Calculated properties

Q: What does r²SCAN give for AgAlSnS4 (I-4, no. 82)?
A: The density ρ is 3.746 g/cm^3, the average nearest-neighbor distance ⟨d_NN⟩ is 2.325 angstrom, the length of lattice vector a is 5.787 angstrom, the lattice parameter c is 10.11 angstrom and the average distance from the S site to its 3 nearest neighbors is 2.412 angstrom.

Q: What does PBEsol give for HfTiMnRu (P4mm)?
A: The longitudinal wave velocity of the polycrystalline aggregate is 5.386 km s⁻¹, the speed of sound (shear waves, polycrystal) is 2.838 km s⁻¹ and the Debye temperature from elastic constants is 385.9 K.

Q: What does PET-OMAD-S (machine-learned potential) give for low-cristobalite gallium orthophosphate?
A: The volume is 14.2 Å3/atom.
As measured, GaPO4 (C2221) has a volume of 13.89 Å³/atom (diffraction).

Q: What does MS-PBEl give for AgCuIn (I4mm, no. 107)?
A: The density of states within about 0.2 eV of the Fermi energy is 0.242 states/eV per atom and the average electron speed at the Fermi level is 12.02 10⁵ m/s.